Simulation summary

r2SCAN+rVV10 run on ZnZr6Sb (No. 225) finished: heat of formation = -0.33 eV atom⁻¹
r²SCAN run on TcSc3Ba4O12 (No. 166) finished: heat of formation = -3.10 eV atom⁻¹
r²SCAN run on BePd2Li2 (No. 166) finished: heat of formation = -0.38 eV atom⁻¹
r²SCAN run on IrNiP (No. 129) finished: heat of formation = -0.49 eV atom⁻¹
r²SCAN run on NaYBr4 (P2/c) finished: heat of formation = -2.03 eV atom⁻¹
r2SCANh run on Ta7IrSmK7O24 (No. 1) finished: heat of formation = -2.75 eV atom⁻¹
r2SCAN+rVV10 run on LiVO3·H2O (No. 11) finished: heat of formation = -1.99 eV atom⁻¹
DFT-LDA run on Co3Ni3GeP2 (P-62m) finished: heat of formation = -0.51 eV atom⁻¹
r²SCAN run on CuGeSbI3 (No. 164) finished: heat of formation = -0.21 eV atom⁻¹
r²SCAN run on HfBaGe2O7 (No. 14) finished: heat of formation = -2.67 eV atom⁻¹
HSEsol run on PtCdMgO4 (No. 1) finished: heat of formation = -1.43 eV atom⁻¹
r²SCAN run on AlAg11Li4 (No. 139) finished: heat of formation = -0.12 eV atom⁻¹
r²SCAN run on RbNa2PO4 (I-42m) finished: heat of formation = -2.36 eV atom⁻¹
r²SCAN run on HgCu2O4 (No. 57) finished: heat of formation = -0.53 eV atom⁻¹
r²SCAN run on Pt5YSb (No. 148) finished: heat of formation = -0.73 eV atom⁻¹
r2SCAN+rVV10 run on PtBa2H4 (No. 62) finished: heat of formation = -0.64 eV atom⁻¹
r²SCAN run on Zr5TiNi6SiAs5 (P21/m) finished: heat of formation = -0.93 eV atom⁻¹
r²SCAN run on ZnHg2O3 (No. 36) finished: heat of formation = -0.70 eV atom⁻¹
rev-vdW-DF2 run on AgF (No. 63) finished: heat of formation = -0.94 eV atom⁻¹; vs observed: AgF (Fm-3m): formation enthalpy = -205 kJ/mol (at 298 K, from a thermochemical table)
HSE06+D3 run on SrCa2Sn3Te6 (P-3m1) finished: heat of formation = -1.07 eV atom⁻¹
r²SCAN run on Cu5NaS3 (No. 182) finished: heat of formation = -0.46 eV atom⁻¹
r2SCANh run on ReNb7Ta7IrO40 (No. 8) finished: heat of formation = -2.71 eV atom⁻¹
r²SCAN run on V14Cd3C7 (P-3m1) finished: heat of formation = -0.46 eV atom⁻¹
r²SCAN run on GaNi2O4 (No. 227) finished: heat of formation = -1.48 eV atom⁻¹